Zn2CaSb2 (P-3m1) (-1.5% isotropic strain within the (0001) plane) was studied in GGA-PBEsol, where its volume equals 24.3 Å³/atom. In experiments on unstrained Zn2CaSb2 (P-3m1), the volume is 25.50 Å³/atom (diffraction). Ti2CGe MAX phase (P6_3/mmc) was studied in GGA-PBE, where its volume equals 13.5 Å³/atom. B1 CaTe (+2% isotropic strain within the (001) plane) was studied in PBE+D3(BJ), where its volume equals 32.3 Å³/atom. In the lab, unstrained CaTe (Fm-3m) shows a volume of 31.93 Å³/atom (diffraction). Within GGA-PBEsol, Cu2LiGe (Fm-3m) is found to have a volume of 12.3 Å³/atom. Experiment gives it a volume of 12.78 Å³/atom (diffraction). Within GGA-PBEsol, lithium niobite (NbLiO2) is found to have a volume of 9.4 Å³/atom. In the lab, it shows a volume of 9.66 Å³/atom (diffraction). tetragonal TiH2 (at 12 GPa) was studied in PET-OMAD-S (machine-learned potential), where its volume equals 6.5 Å³/atom. As measured, TiH2 (I4/mmm) at ambient pressure has a volume of 7.25 Å³/atom (diffraction). Within r2SCAN+D3(BJ), NbP2 (P6/mmm) is found to have a volume of 14.5 Å³/atom. Within GGA-PBEsol, AgW3 (Cmmm) is found to have a volume of 15.9 Å³/atom. rock-salt HfN was studied in RPBE, where its volume equals 11.9 Å³/atom. Experimentally, HfN (Fm-3m) has a volume of 11.53 Å³/atom (diffraction). Within DFT-LDA, scheelite-type MoSrO4 is found to have a volume of 13.7 Å³/atom. When MoSrO4 (I41/a) is measured, the volume is 14.64 Å³/atom (298 K, diffraction). Within GGA-PBE, hcp Cd (P6_3/mmc) is found to have a volume of 22.8 Å³/atom. In experiments on it, the volume is 21.59 Å³/atom (diffraction). Within rev-vdW-DF2, alpha-W is found to have a volume of 15.9 Å³/atom. When it is measured, the volume is 15.85 Å³/atom (298 K, diffraction). Within DFT-LDA, α-Pt2Si is found to have a volume of 15.1 Å³/atom. Experiment gives it a volume of 15.49 Å³/atom (diffraction). Mg2SrN2 (P-3m1) was studied in GGA-PBEsol, where its volume equals 14.3 Å³/atom. SnCu2In (P-6m2) was studied in GGA-PBEsol, where its volume equals 18.1 Å³/atom. Within GGA-PBEsol, tetragonal LaC2 (I4/mmm) (-1.2% biaxial strain in the (001) plane) is found to have a volume of 16.1 Å³/atom. Measurements on unstrained LaC2 (I4/mmm) find a volume of 16.95 Å³/atom (diffraction). AlGaSb2 (P-4m2) was studied in PET-OMAD-S (machine-learned potential), where its volume equals 28.8 Å³/atom. LaRu2P2 (I4/mmm) was studied in GGA-PBEsol, where its volume equals 17.1 Å³/atom. Within PET-OMat-S (machine-learned potential), BN (F-43m) is found to have a volume of 5.9 Å³/atom. Experiment gives it a volume of 5.91 Å³/atom (diffraction). Within GGA-PBEsol, Al2S3 (R-3c) is found to have a volume of 17.1 Å³/atom. Within GGA-PBEsol, CsCl-type RhIn is found to have a volume of 16.2 Å³/atom. When it is measured, the volume is 16.32 Å³/atom (diffraction). ZnTe (F-43m) (-3.6% isotropic strain within the (001) plane) was studied in revPBE+D3(BJ), where its volume equals 26.9 Å³/atom. As measured, unstrained ZnTe (F-43m) has a volume of 28.08 Å³/atom (diffraction). wurtzite InN (P63mc) (at 6 GPa) was studied in r²SCAN, where its volume equals 15.0 Å³/atom. Experiment gives InN (P63mc) at ambient pressure a volume of 15.39 Å³/atom (diffraction). WC-type NbN (P-6m2) (+2% isotropic strain within the (11-20) plane) was studied in PET-OMAD-S (machine-learned potential), where its volume equals 11.0 Å³/atom. In the lab, unstrained NbN (P-6m2) shows a volume of 10.44 Å³/atom (diffraction).